{"compound": "Ge2Sb2SeTe4", "space_group": "Cm", "system": "(010)-oriented surface, film 11.8 angstroms in thickness", "method": "HSE06", "calculated E_g [eV]": 1.12, "experiment": "Ge2Sb2SeTe4 (alloy, R-3m): band gap = 0.59 eV (film, FTIR reflectance and ellipsometry)"}
{"compound": "Ba2SiO4", "space_group": "P2_1/m", "system": "(010)-oriented surface, film 8.5 angstroms in thickness", "method": "r2SCAN", "calculated E_g [eV]": 4.01}
{"compound": "Mo2Ta2S3Se5", "space_group": "P3m1", "system": "S_Se× center (site 1 of 5), 48-atom supercell", "method": "r2SCAN+rVV10", "average outward relaxation of the first-neighbor shell around the defect [Å]": -0.030, "maximum host-atom displacement Δr_max [Å]": 0.030}
{"compound": "Co2SmSi2", "space_group": "I4/mmm", "system": "(101)-oriented surface, film 7.2 angstroms in thickness", "method": "MACE-MPA-0 (machine-learned potential)", "specific surface energy [J/m²]": 1.84}